YH3 (space group Fm-3m), +1.2% biaxial strain in the (001) plane by AM05 => volume per atom 8.3 Å³/atom [experiment: unstrained YH3 (P-3c1): volume = 9.57 Å³/atom (diffraction)]
NbZr2HfO8 (space group Pmm2), -1.6% uniaxial strain along [001] by PBE => volume per atom 11.1 Å³/atom
ordered MgS0.5Se0.5 (space group P-4m2), +1% uniaxial strain along [110] by PBE0@PBE => calculated VBM–CBM gap 4.48 eV
BaSrPdO3 (space group Imm2) by PBE => calculated VBM–CBM gap 0.41 eV
antiferrodistortive TiSrO3, -2% biaxial strain in the (001) plane by PBE => min. optical phonon freq. at Γ (imag. as negative) -176.3 cm-1
ZrHfSiN (space group R3m) by PET-MAD-S 1.6 (machine-learned potential) => min. optical phonon freq. at Γ (imag. as negative) 119.6 cm-1
CdBr2, sheet, on the lattice of CdCl2 by r2SCAN => mean distance to the closest neighbouring atom 2.768 Å, vertical distance between the top and bottom atoms 3.287 Å, mean bond length between the Br site and its 3 nearest neighbours 2.768 Å
ordered Hf0.75Zr0.25S1.5Se0.5 (space group Pm) by PBE+D3(BJ) => min. optical phonon freq. at Γ (imag. as negative) 25.98 cm-1
Sn2FeMn5 (space group Amm2) by PBE => volume per atom 13.8 Å³/atom
PtCuAl3 (space group P-3m1) by PBE => volume per atom 15.8 Å³/atom
Mo2Ti2C3Si (space group P6_3/mmc), -1.6% biaxial strain in the (0001) plane by PBE => electronic DOS in a window of about ±0.4 eV centered on the Fermi energy 0.459 states/eV per atom, strain energy E_s 8.341 meV per atom, mean in-plane stress (negative in compression) -7.302 GPa
ZnPb3O4 (space group Cm) by LDA => CBM effective mass 0.58 m_e
ordered Ta0.25Nb0.75N (space group Pmm2) by PBE (remark: doubtful) => ε_∞ (isotropic average) 23.12, directionally averaged long-wavelength refractive index 4.809
AlGa2P3 (space group Cmc2_1), Cmc21 order with 44% unlike pairs by PBEsol => formation enthalpy -0.45 eV per atom
Cr3Li2SbO8 (space group R-3m) by PBE+U => net magnetization 0.00 μB/atom
SiO2 (space group P1) by PET-MAD-S 1.6 (machine-learned potential) => volume per atom 17.0 Å³/atom [experiment: volume = 14.74 Å³/atom (diffraction)]